## Ba3P14 (P-3)
DFT-HSE06 results
theoretical smallest direct gap: 2.04 eV

## NaF₂ (I4/mmm)
DFT-HSE06 results
theoretical smallest direct gap: 3.57 eV

## K₃PrS₃ (R3c)
DFT-r2SCAN results
remark: 4f levels left out
theoretical smallest direct gap: 2.75 eV

## CsIF (I4/mmm)
DFT-HSE06 results
theoretical smallest direct gap: 2.94 eV

## orthorhombic AgAlO₂
DFT-HSE06 results
theoretical smallest direct gap: 2.66 eV

## K₂HfAs₂ (Ibam)
DFT-HSE06 results
theoretical smallest direct gap: 1.26 eV

## CsTl₂GaF₆ (Cm)
DFT-HSE06 results
theoretical smallest direct gap: 5.76 eV
D_calc: 6.16 g/cm3
decomposition energy ΔEd (compound minus competing phases): 5 meV per atom

## alpha-Li₃BN₂
DFT-HSE06 results
theoretical smallest direct gap: 5.25 eV
D_calc: 1.79 g/cm3
decomposition energy ΔEd (compound minus competing phases): -169 meV per atom
experiment: Li3BN2 (α, tetragonal, P42212): density = 1.747 g/cm³ (calculated from X-ray cell)

## Y₃AgGeS₇ (P6₃)
DFT-HSE06 results
theoretical smallest direct gap: 2.92 eV
D_calc: 4.48 g/cm3
decomposition energy ΔEd (compound minus competing phases): 32 meV per atom

## KBaSb (P6̄2m)
DFT-HSE06 results
theoretical smallest direct gap: 1.21 eV

## RbNaZrF6 (Pnma)
r²SCAN0 results
theoretical smallest direct gap: 10.48 eV
D_calc: 3.26 g/cm3
decomposition energy ΔEd (compound minus competing phases): 19 meV per atom

## Na₃AcO₃ (Pm3̄m)
DFT-HSE06 results
theoretical smallest direct gap: 1.72 eV

## KSbO3 (R-3)
DFT-HSE06 results
theoretical smallest direct gap: 4.84 eV

## RbLu₂ScO₅ (R3m)
DFT-HSE06 results
theoretical smallest direct gap: 5.19 eV

## Sr₄N₂IBr (R3̄m)
DFT-HSE06 results
theoretical smallest direct gap: 2.88 eV

## Rb₃NaMgTeO₆ (C2)
DFT-HSE06 results
theoretical smallest direct gap: 4.51 eV

## IrPSe (P2₁3)
HSE06+D3 results
theoretical smallest direct gap: 2.84 eV
D_calc: 10.63 g/cm3
decomposition energy ΔEd (compound minus competing phases): 14 meV per atom
experiment: density = 10.3 g/cm³ (pyrite type, 298 K, ordered, X-ray density)

## La₂Nb₂N₅Cl (Imm2)
r²SCANh results
theoretical smallest direct gap: 2.33 eV
D_calc: 6.29 g/cm3
decomposition energy ΔEd (compound minus competing phases): 86 meV per atom

## BaZnF4 (I41/a)
DFT-HSE06 results
theoretical smallest direct gap: 7.54 eV

## PdIF (Pc)
DFT-HSE06 results
theoretical smallest direct gap: 1.54 eV

## NaZnAs (P6₃/mmc)
DFT-HSE06 results
theoretical smallest direct gap: 1.25 eV

## Cs3LuCl6 (Fm-3m)
DFT-HSE06 results
theoretical smallest direct gap: 6.13 eV

## Cs2NbOBr5 (I4mm)
r²SCANh results
theoretical smallest direct gap: 2.43 eV
D_calc: 4.09 g/cm3
decomposition energy ΔEd (compound minus competing phases): -11 meV per atom

## α-SnS
DFT-HSE06 results
theoretical smallest direct gap: 1.32 eV
experiment: smallest direct gap = 1.29 eV (orthorhombic layered Pmcn, 300 K, polarised photoluminescence)

## Na₂Fe₂OSe₂ (I4/mmm)
DFT-HSE06 results
theoretical smallest direct gap: 2.79 eV

## Li₆NbPS₈ (P4̄2m)
DFT-HSE06 results
theoretical smallest direct gap: 3.17 eV

## TlLuSe₂ (R3̄m)
HSEsol results
theoretical smallest direct gap: 2.34 eV
D_calc: 8.22 g/cm3
decomposition energy ΔEd (compound minus competing phases): -65 meV per atom

## CaCrSiO₄ (C2/c)
DFT-r2SCAN results
theoretical smallest direct gap: 2.60 eV

## YAgSe₂ (R3̄m)
HSEsol results
theoretical smallest direct gap: 2.85 eV
D_calc: 6.33 g/cm3
decomposition energy ΔEd (compound minus competing phases): 47 meV per atom
experiment: YAgSe2 (orthorhombic, AgErSe2 type, P212121): density = 5.79 g/cm³ (X-ray density)

## Ra₂LaBiO₆ (R3̄)
r²SCANh results
theoretical smallest direct gap: 3.72 eV
D_calc: 8.52 g/cm3
decomposition energy ΔEd (compound minus competing phases): -101 meV per atom

## Rb₂CaBeF₆ (Fm3̄m)
DFT-HSE06 results
theoretical smallest direct gap: 9.78 eV

## CsAlCl₄ (I4̄)
DFT-r2SCAN results
theoretical smallest direct gap: 6.50 eV